Formula  Space group  System  Method  Remark  Result  experimental value
RePt9  P-6m2, hexagonal  -  GFN1-xTB (tight binding)  doubtful: it relaxed to a cell whose proportions differ from the given one's by over 8%; without LO-TO splitting  top zone-centre optical mode 118 1/cm  -
DyFe6Sn4Ge2  P6/mmm, hexagonal  -  DFT (PBE)  -  volume 16.3 Å3/atom  -
Zr2Ga3Al3  I-4m2  -1.6% biaxial strain in the (001) plane  r2SCAN meta-GGA  -  near-Fermi-level density of states (DOS, window half-width ≈ 0.2 eV) 0.219 states/eV per atom  -
ordered Sc0.75Al0.25N  I4/mmm, tetragonal  -  r2SCAN meta-GGA  -  lowest q = 0 optical phonon frequency ν_opt (minus sign if imaginary) -92.80 1/cm  -
ordered Hg0.5Zn0.5Se  P3m1, trigonal  -  r2SCAN meta-GGA  -  lowest q = 0 optical phonon frequency ν_opt (minus sign if imaginary) 30.31 1/cm  -
zinc-blende GaSb  F-43m  +4.5% biaxial strain in the (001) plane  r2SCAN meta-GGA  -  energy relative to the unstrained structure 29.15 meV per atom; average in-plane normal stress (+ tensile, − compressive) 3.414 GPa  -
t-ZrO2  -  under biaxial strain of -1.2% in the (110) plane  DFT (PBE)  -  electron effective mass 0.79 m0  -
Ga3P2N  Cc, monoclinic  uniaxial [010] strain of -2.4%  SevenNet-l3i5 (machine-learned potential)  -  energy relative to the unstrained structure 3.384 meV per atom; stress along the uniaxial loading direction (positive for tension) -2.602 GPa  -
ordered In0.5Ga0.5Se0.5Te0.5  -  isolated sheet, +2.4% in-plane biaxial strain  DFT (PBE)  -  harmonic mean of the directional hole effective masses 0.209 m0  -
FeNbO4  F222, orthorhombic  -  PBE+U  -  maximum local spin moment 4.154 Bohr magnetons  -
InCuO  Cmme, orthorhombic  -  rSCAN  -  near-Fermi-level density of states (DOS, window half-width ≈ 0.4 eV) 0.127 states/eV per atom  -
ScBa2TaO6  Pmm2  -  MACE-MPA-0 (machine-learned potential)  -  formation energy from the elements -3.28 eV/atom  -
SnNiBr4  -  sheet  DFT (PBE)  -  magnetic moment 0.33 Bohr magnetons per atom  -
tetragonal WB  -  under biaxial strain of -3% in the (001) plane  DFT-LDA  doubtful  energy relative to the unstrained structure 38.55 meV per atom  -
Cs2PdCl4  P4/mmm, tetragonal  -  MACE-MPA-0 (machine-learned potential)  -  volume 39.8 Å3/atom  volume = 36.76 Å³/atom (diffraction)
Ni3Sb  P63/mmc  +1% biaxial strain in the (0001) plane  PBEsol+SOC  -  theoretical band gap 0.00 eV  -
ZrTi3O8  Cm  +1% uniaxial strain along [100]  rigid-ion Morse (force field)  -  energy relative to the unstrained structure 0.393 meV per atom; stress along the uniaxial loading direction (positive for tension) 1.141 GPa  -
SrPbTi2O6  I-42m, tetragonal  -  DFT (PBEsol)  -  formation energy from the elements -2.84 eV/atom  -
YAgSTe  Pmm2  +1% biaxial strain in the (001) plane  PBE0@PBE  -  theoretical band gap 1.60 eV  -
ZnCd2  I4/mcm, tetragonal  -  DFT (PBE)  -  crystallographic density D_x 7.867 g/cc; mean nearest-neighbour (NN) spacing 2.797 angstrom; cell parameter a 6.963 angstrom; c lattice constant 5.054 angstrom; average distance from the Cd site to its 15 nearest neighbors 3.281 angstrom  -
spinel CdGa2O4  Fd-3m, cubic  uniaxial [110] strain of -1%  GFN1-xTB (tight binding)  -  energy relative to the unstrained structure 0.302 meV per atom; stress along the uniaxial loading direction (positive for tension) -0.814 GPa  -
Cd3SeTe2  P3m1  P3m1 order with 17% unlike pairs  PW91  -  theoretical band gap 0.36 eV  -
ordered Mg1.5Zn1.5P2  P-43m, cubic  -  DFT (PBE)  -  formation energy from the elements -0.28 eV/atom  -
ordered PbS0.5Se0.5  Pmm2, orthorhombic  uniaxial [010] strain of +1%  DFT (PBE)  -  theoretical smallest direct gap 0.492 eV  unstrained PbS0.5Se0.5 (alloy, Fm-3m): band gap = 0.33 eV (300 K)